Compound, Space group, System, experiment, Theory, Remark, Result
LiMgIn2, I4/mmm, -, -, "r2SCAN, from the optical spectrum", -, plasma energy of the free electrons 8.12 eV
hydrogen iodide (HI), P-42_1c, -, -, r2SCAN+rVV10, -, net moment 0.00 μB/atom
Rb4AgScF10, P4/mmm, -, -, r2SCAN+rVV10, -, energy of formation -2.90 eV/atom
Cs2HfTe3, Cmcm, -, -, r2SCAN+rVV10, -, density 4.47 g/cm³; cohesive energy 3.72 eV/atom
MoTcP2, P-6m2, -, -, DFT-r2SCAN, -, phonon-limited resistivity at 300 K 22.7 μΩ cm
stibiocolumbite (NbSbO4), -, -, -, DFT-r2SCAN, -, static permittivity 64.0
CdInGaS4, R3m, -, CdInGaS4 (P3m1): volume 24.13 Å³/atom (diffraction), HSE06+D3, -, volume 22.3 Å³/atom
Mg6AuPb2, P-62m, -, -, DFT-r2SCAN, -, volume 22.6 Å³/atom
RbKNa, Imma, -, -, r2SCAN+rVV10, -, "lowest optical vibration at Γ -12 cm⁻¹; highest vibration at Γ, without the longitudinal shift 119 cm⁻¹"
LiAgF4, I4/mcm, -, -, DFT-r2SCAN, -, net moment 0.00 μB/atom
HgW2S4, P-6m2, -, -, r2SCAN+rVV10, -, density 7.28 g/cm³; energy above competing phases 66 meV/atom; cohesive energy 4.98 eV/atom
Lu3CuSiS7, P63, -, -, "r2SCAN, for one domain at 0 K", -, size of the longitudinal piezoelectric coefficient d along c 48.7 pC/N
orthorhombic MgGeN2, Pna21, -, -, DFT-r2SCAN, -, density-of-states mass of the electrons 0.26 mₑ; electron mass in the lightest direction 0.26 mₑ; electron mass in the heaviest direction 0.28 mₑ; electrons' distance to the next band at their edge 2.39 eV; density-of-states mass of the holes 1.65 mₑ; hole mass in the lightest direction 0.48 mₑ
Li3MoF6, P-3c1, -, -, r2SCAN+U, the magnetic order is undecided, largest atomic moment 1.77 μB; magnetisation 0.00 T; lead of parallel spins over the best other order 0.0 meV per magnetic atom
LiIr3CuZn, P-6, -, -, DFT-PBEsol, -, phonon-limited resistivity at 300 K along the best direction 17.78 μΩ cm; ratio of the highest to the lowest resistivity by direction 3.49; phonon-limited resistivity at 77 K by Ziman's formula 4.03 μΩ cm; rise of the phonon-limited resistivity with temperature at 300 K 0.36 % per K; Drude lifetime of the electrons at 300 K 7.2 fs; plasma energy in PBEsol 5.40 eV
lithium tetrahydridoborate (LiBH4), P2_12_12_1, -, -, DFT-HSE06, -, computed least direct gap 7.56 eV
potassium hexaboride (KB6), Pm-3m, -, -, anisotropic Eliashberg theory in PBEsol, -, superconducting temperature by anisotropic Eliashberg theory 11.8 K
UTaB4, P6/mmm, -, -, DFT-r2SCAN, the magnetic order is undecided, net moment 0.00 μB/atom
Li5Zr2N4, P-3m1, -, -, "r2SCAN, from the optical spectrum", -, plasma energy of the free electrons 3.34 eV
CsVTeO6, C2, -, -, DFT-r2SCAN, -, net moment 0.00 μB/atom
Ni2SbTe2, R3m, -, -, DFT-PBEsol, -, phonon-limited resistivity at 300 K 28.3 μΩ cm
Rb4(N3)3I, Im-3, -, -, r2SCAN+rVV10, -, energy of formation -0.45 eV/atom
Ti3O4F4, P-4m2, -, -, DFT-r2SCAN, -, net moment 0.00 μB/atom
LiYP2S6, P-31c, -, -, DFT-r2SCAN, -, electronic permittivity 4.87
Na2Be2O3, C2/m, -, -, "r2SCAN, of the electrons alone, at long wavelengths", -, refractive index 1.623; birefringence 0.039
K3PtH6, Fm-3m, -, -, DFT-r2SCAN, -, density 3.37 g/cm³; energy above competing phases 123 meV/atom; cohesive energy 2.55 eV/atom; states at Fermi level 0.16 per eV per atom
ErNb4C5, I4/m, -, -, DFT-r2SCAN, -, volume 11.8 Å³/atom
Tb3Mg5Ni4H16, R3, element: Ni, -, DFT-r2SCAN, -, mean screening shift of Ni 2p3/2 0.03 eV
germanium(II) sulfide (GeS), P2_13, -, GeS (Pnma): electronic permittivity 14.8 (along c), DFT-r2SCAN, -, electronic permittivity 9.43
NaHfS2, R-3m, -, -, "r2SCAN, for the best-conducting or the mean polarisation", -, photon energy at which transitions between bands give an ε2 of 1 for the best-conducting or the mean polarisation 2.96 eV; energy of the lowest plasmon for the best-conducting or the mean polarisation 1.98 eV
InC2N3, Ama2, -, -, optB86b-vdW, -, density 3.02 g/cm³; energy above competing phases 333 meV/atom
RbICl2, R-3m, -, -, DFT-HSE06, -, computed band gap 3.11 eV